In the lab, CdP2O6 (C2/c) shows a volume of 13.41 Å³/atom (296 K, diffraction).
Task: estimate the r²SCAN result for cadmium metaphosphate (C2/c).
Answer: volume 13.6 A^3/atom

In the lab, KAg5S3 (P-62c) shows a volume of 22.28 Å³/atom (296 K, diffraction).
Q: What does r²SCAN give for the potassium silver sulfide KAg5S3 (P-62c)?
A: The volume is 22.7 A^3/atom.

Task: estimate the r²SCAN+rVV10 result for C13H18N2O4 (Cc).
Answer: volume 8.8 A^3/atom

Q: What does r²SCAN give for CuGa2Ir2MnTi2 (P-4m2)?
A: The volume is 14.1 A^3/atom.

Q: What does r²SCAN give for AsBa2Ge3Ru4 (Amm2)?
A: The volume is 21.2 A^3/atom.

Experiment gives CuC10N2H8I2Cl2 (P-1) a volume of 13.66 Å³/atom (120 K, diffraction).
Task: estimate the r²SCAN+rVV10 result for CuC10N2H8I2Cl2 (P-1).
Answer: volume 13.2 A^3/atom

Q: What does r²SCAN give for the calcium zinc aluminum silicide Ca2Zn4AlSi3 (P-4m2)?
A: The volume is 18.0 A^3/atom.

Task: estimate the r²SCAN+rVV10 result for C32H24N2O8Rh2 (C2/m).
Answer: volume 11.5 A^3/atom

Task: estimate the r²SCAN result for Ni3AsS (Pmc21).
Answer: volume 13.8 A^3/atom

Task: estimate the r²SCAN result for RhIrZn6 intermetallic (Pmm2).
Answer: volume 13.6 A^3/atom

Q: What does r²SCAN give for the calcium lanthanum tantalum oxide Ca2LaTaO6 (C2/m)?
A: The volume is 14.3 A^3/atom.

Q: What does r²SCAN+rVV10 give for the bismuth sulfide Bi8S3 (R-3m)?
A: The volume is 30.8 A^3/atom.

Task: estimate the r²SCAN result for the strontium nickel arsenide SrNiAs (P63/mmc).
Answer: volume 21.5 A^3/atom

Q: What does r²SCAN give for the terbium palladium germanide TbPdGe (Imm2)?
A: The volume is 19.5 A^3/atom.

Q: What does r²SCAN give for MgNiSn intermetallic (Pnma)?
A: The volume is 18.5 A^3/atom.

Task: estimate the r²SCAN result for LaNi4Zn intermetallic (Cmmm).
Answer: volume 14.5 A^3/atom

Q: What does r²SCAN+rVV10 give for Ba6GeP2 (C2/m)?
A: The volume is 46.8 A^3/atom.

Q: What does r²SCAN+U give for the potassium manganese neptunium oxide K4MnNp3O12 (Im-3m)?
A: The volume is 15.0 A^3/atom.

Q: What does r²SCAN give for Sc2NiCu6 intermetallic (C2/m)?
A: The volume is 13.4 A^3/atom.

Q: What does r²SCAN give for YPtGa2Al4 (P4/mmm)?
A: The volume is 18.2 A^3/atom.

Task: estimate the r²SCAN result for CaCo4Sn6 intermetallic (I-42m).
Answer: volume 18.8 A^3/atom

Task: estimate the r²SCAN result for TiNi14Al intermetallic (P4/mmm).
Answer: volume 10.9 A^3/atom

Task: estimate the r²SCAN result for Ag2AuVS4 (I-42m).
Answer: volume 21.9 A^3/atom

Task: estimate the r²SCAN result for La6Mg3Zn (P21/m).
Answer: volume 31.4 A^3/atom

Q: What does r²SCAN give for YSc2Ni9 intermetallic (R-3m)?
A: The volume is 13.3 A^3/atom.

As measured, C6H6Cl2CuN4 (P21) has a volume of 11.55 Å³/atom (298 K, diffraction).
Q: What does r²SCAN+rVV10 give for C6H6Cl2CuN4 (P21)?
A: The volume is 11.0 A^3/atom.

Task: estimate the r²SCAN result for Mg2ZnAl intermetallic (Amm2).
Answer: volume 18.6 A^3/atom

Task: estimate the r²SCAN result for CGe2La2Os2 (C2/m).
Answer: volume 19.8 A^3/atom

Task: estimate the r²SCAN result for Pt2Cu (Pnma).
Answer: volume 14.2 A^3/atom

Task: estimate the r²SCAN+rVV10 result for BiCa2Na3Sb2Yb (Amm2).
Answer: volume 28.7 A^3/atom

Q: What does r²SCAN give for SrPtRuO6 (P312)?
A: The volume is 13.9 A^3/atom.

Q: What does r²SCAN give for Fe3Ni12Al intermetallic (P4/mmm)?
A: The volume is 10.9 A^3/atom.